v2-sregTM gives Hf3 S4 Se2 (P31m) a calculated widest band gap in the vicinity of the Fermi level of 1.033 eV and a calculated gap between the highest occupied and lowest unoccupied levels of 1.033 eV.
DFT-r2SCAN gives a neutral V$_{As}$ center (next to 4 Al) in ordered Ga$_{0.25}$Al$_{0.75}$P$_{0.25}$As$_{0.75}$ (Pmm2) (supercell of 32 atoms) a calculated widest band gap in the vicinity of the Fermi level of 0.944 eV and a calculated gap between the highest occupied and lowest unoccupied levels of 0.000 eV.
MS0 predicts that In4Al4P3As5 (Cm) has a calculated widest band gap in the vicinity of the Fermi level of 1.346 eV and a calculated gap between the highest occupied and lowest unoccupied levels of 1.346 eV.
Experiment gives MgO2 (Pa-3) an optical gap of 4.41 eV (nanostructure, UV-Vis absorption). RS-DDH predicts that pyrite-type MgO$_2$ has a calculated widest band gap in the vicinity of the Fermi level of 7.881 eV and a calculated gap between the highest occupied and lowest unoccupied levels of 7.881 eV.
DFT-HSE06 gives a neutral V$_{Ga}$ center (site 1 of 2) in Al4 Ga2 In1 N7 (R3m) (supercell of 42 atoms) (remark: doubtful) a calculated widest band gap in the vicinity of the Fermi level of 0.775 eV.
In experiments on undoped SiC (8H, P63mc), the band gap is 2.86 eV (indirect, exciton gap). rMGGAC gives an In$_{Si}$ center (site 3 of 4) in 8H-SiC (In doping level: 3.12%) a calculated widest band gap in the vicinity of the Fermi level of 1.718 eV and a calculated gap between the highest occupied and lowest unoccupied levels of 0.000 eV.
B3PW91 predicts that a neutral V$_{Se}$ center (site 3 of 5) in Ga6 Se5 Te1 (P3m1) (supercell of 36 atoms) has a calculated widest band gap in the vicinity of the Fermi level of 1.173 eV and a calculated gap between the highest occupied and lowest unoccupied levels of 1.173 eV.
In the lab, Pb4 Se4 Sn1 Te1 (alloy, Fm-3m) shows a band gap of 0.14 eV (300 K, handbook value). DFT-r2SCAN gives Pb4 Se4 Sn1 Te1 (Cm) a calculated widest band gap in the vicinity of the Fermi level of 0.530 eV and a calculated gap between the highest occupied and lowest unoccupied levels of 0.530 eV.
In experiments on BeS (F-43m), the band gap is 5.5 eV. mBJ gives zinc-blende BeS (F-43m) a calculated widest band gap in the vicinity of the Fermi level of 4.348 eV and a calculated gap between the highest occupied and lowest unoccupied levels of 4.348 eV.
DFT-HSE06 gives a Te$_{I}$ center in Ge1 I2 La2 (R$\bar{3}$m) (Te doping level: 12.5%) a calculated widest band gap in the vicinity of the Fermi level of 0.503 eV and a calculated gap between the highest occupied and lowest unoccupied levels of 0.000 eV.
DFT-HSE06 gives a Te$_{Hf}$ center in vacancy-ordered double perovskite Rb$_2$HfCl$_6$ (Fm$\bar{3}$m) (1 of 4 replaced) a calculated widest band gap in the vicinity of the Fermi level of 4.118 eV and a calculated gap between the highest occupied and lowest unoccupied levels of 4.118 eV.
DFT-HSE06 gives monoclinic BaBiO$_3$ (C2/m) a calculated widest band gap in the vicinity of the Fermi level of 0.925 eV and a calculated gap between the highest occupied and lowest unoccupied levels of 0.925 eV.
DFT-HSE06 gives a Cl$_{S}$ center (next to 1 Hg and 3 Mg) in ordered Mg$_{0.25}$Hg$_{0.25}$Zn$_{0.5}$S (R3m) (1 of 16 replaced) a calculated widest band gap in the vicinity of the Fermi level of 1.557 eV and a calculated gap between the highest occupied and lowest unoccupied levels of 0.000 eV.
WC predicts that Al2 As3 Ga1 (P6$_3$mc) has a calculated widest band gap in the vicinity of the Fermi level of 1.002 eV and a calculated gap between the highest occupied and lowest unoccupied levels of 1.002 eV.
GW (G0W0@r2SCAN) gives B1 O3 Tl3 (P6$_3$/m) a calculated widest band gap in the vicinity of the Fermi level of 2.104 eV and a calculated gap between the highest occupied and lowest unoccupied levels of 2.104 eV.
Experimentally, undoped YN (Fm-3m) has a band gap of 1.5 eV. WC predicts that a Pt$_{Y}$ center in B1 YN (1 of 16 replaced) has a calculated widest band gap in the vicinity of the Fermi level of 0.318 eV and a calculated gap between the highest occupied and lowest unoccupied levels of 0.000 eV.